DFT results

Within LDA, CdZn2Te3 in P3m1 (+1% uniaxial strain along [1-100]) is found to have a volume of 29.6 Å³ per atom.
titanium(IV) oxide in P4₂/nmc, No. 137 was studied in MS2, where its volume equals 9.8 Å³ per atom. Experiment gives TiO2 (P42/mnm) a volume of 10.40 Å³/atom (diffraction).
CSi₇ in R3m, No. 160 was studied in r²SCAN, where its volume equals 17.7 Å³ per atom.
Within PBE, Mg₂Zn₃S₄Se in R3m, No. 160 is found to have a volume of 21.9 Å³ per atom.
Within PET-OMat-S (machine-learned potential), BiNb2SbS4 in P-3m1 (+1% biaxial strain in the (0001) plane) is found to have a volume of 22.0 Å³ per atom.
KLaNbRuO₆ in F-43m, No. 216 was studied in SevenNet-l3i5 (machine-learned potential), where its volume equals 13.0 Å³ per atom.
Within GFN1-xTB (tight binding), ordered MoS₁.₅Se₀.₅ in P3m1, No. 156 (remark: doubtful: it relaxed to a cell whose proportions differ from the given one's by over 8%) is found to have a volume of 18.5 Å³ per atom.
Ti4Co5Ni in P4/mmm was studied in PET-OMat-S (machine-learned potential), where its volume equals 12.7 Å³ per atom.
ordered Sn₀.₃₇₅Ge₀.₆₂₅ in Pm, No. 6 (under biaxial strain of +0.5% in the (001) plane) was studied in PET-OMAD-S (machine-learned potential), where its volume equals 27.4 Å³ per atom.
LaTiNO₂ in Pmma, No. 51 was studied in r²SCAN, where its volume equals 12.3 Å³ per atom.
ordered Ge₀.₂Si₀.₈ in R3m, No. 160 (uniaxially strained by -1% along [0001]) was studied in PET-OMAD-S (machine-learned potential), where its volume equals 20.4 Å³ per atom.
CdMgSSe in Pmm2 was studied in PET-OMat-S (machine-learned potential), where its volume equals 26.4 Å³ per atom.
Within r²SCAN, Hf₂Nb₂CN₃ in Pm, No. 6 (under biaxial strain of +1.5% in the (001) plane) is found to have a volume of 11.6 Å³ per atom.
Within PBEsol, ordered Co₂Ge₀.₇₅Si₀.₂₅ in Pmm2, No. 25 is found to have a volume of 10.9 Å³ per atom.
AlBNAs in R3m, No. 160 (under biaxial strain of -1.5% in the (0001) plane) was studied in r²SCAN, where its volume equals 12.1 Å³ per atom.
AuAlO₃ (gold aluminum oxide) in C2/c, No. 15 was studied in SevenNet-l3i5 (machine-learned potential), where its volume equals 11.9 Å³ per atom.
Within PBEsol, cubic scandium sesquioxide is found to have a volume of 11.7 Å³ per atom. In experiments on it, the volume is 11.96 Å³/atom (diffraction).
LiSb₃O₈ in P2₁/c, No. 14 (at 9 GPa) was studied in PBEsol, where its volume equals 10.8 Å³ per atom. In experiments on LiSb3O8 (P21/c) at ambient pressure, the volume is 11.20 Å³/atom (diffraction).
HfNb₄C₂N₃ in R3m, No. 160 (under biaxial strain of -1.6% in the (0001) plane) was studied in PET-OMat-S (machine-learned potential), where its volume equals 11.2 Å³ per atom.
Within rev-vdW-DF2, paraelectric antimony sulphoiodide (uniaxially strained by +1.2% along [010]) is found to have a volume of 30.2 Å³ per atom. In experiments on unstrained SbSI (Pnma), the volume is 29.49 Å³/atom (diffraction).
Within rVV10, wurtzite SnC in P63mc is found to have a volume of 16.9 Å³ per atom.
Within MEAM (force field), Li4Mg in C2/m (+3% biaxial strain in the (001) plane) is found to have a volume of 22.1 Å³ per atom.
Ti₂TaVGe₂Si₆ in C2, No. 5 was studied in PBEsol, where its volume equals 14.0 Å³ per atom.
La₂ScYO₆ (lanthanum scandium yttrium oxide) in P4/mmm, No. 123 was studied in PET-OMat-S (machine-learned potential), where its volume equals 14.8 Å³ per atom.